According to RPA@r2SCAN, rhombohedral ordered K$_{0.5}$Li$_{0.5}$F (space group R$\bar{3}$m, #166) has a formation energy of -2.82 eV per atom. According to DFT (LDA), tetragonal CuAg$_{2}$Pd (space group I4/mmm, #139) has a formation energy of 0.00 eV per atom. According to r2SCAN+D3(BJ), orthorhombic MgCd$_{2}$S$_{3}$ (space group Cmc2$_{1}$, #36) has a static dielectric constant of 7.8. According to DFT (PBEsol), rhombohedral CaLa$_{2}$SiO$_{6}$ (space group R$\bar{3}$, #148) has an elastic Debye temperature of 443.7 K. At the optB88-vdW level, trigonal Ir$_{7}$Rh$_{2}$ (space group P$\bar{3}$1m, #162) shows a volume of 14.5 Å³ per atom. According to DFT (r2SCAN), orthorhombic CdPb$_{2}$S$_{3}$ (space group Immm, #71) ((001) biaxial strain, ε = -0.8%) has a volume of 24.3 Å³ per atom. At the SCAN level, tetragonal Li$_{3}$ReO$_{4}$ (space group I$\bar{4}$2m, #121) (at 5 gigapascals) shows a volume of 10.0 Å³ per atom. At the GLLB-SC level, monoclinic ordered Na$_{0.5}$Li$_{0.5}$AuF$_{4}$ (space group C2/m, #12) shows a calculated smallest direct gap of 4.059 eV. At the r2SCAN+D3(BJ)-ATM level, trigonal KNaTeBr$_{6}$ (space group P312, #149) shows a formation energy of -1.25 eV per atom. According to DFT (PBEsol), trigonal Ta$_{2}$TiCo$_{9}$ (space group P$\bar{3}$m1, #164) has a formation energy of -0.28 eV per atom. At the DFT (r2SCAN) level, hexagonal MgLuZn (space group P$\bar{6}$2m, #189) shows a volume of 21.3 Å³ per atom. At the DFT (r2SCAN) level, tetragonal ZrS (space group P4/nmm, #129) ((110) biaxial strain, ε = +0.8%) shows a volume of 18.2 Å³ per atom. In the lab, unstrained ZrS (P4/nmm) shows a volume of 19.88 Å³/atom (diffraction).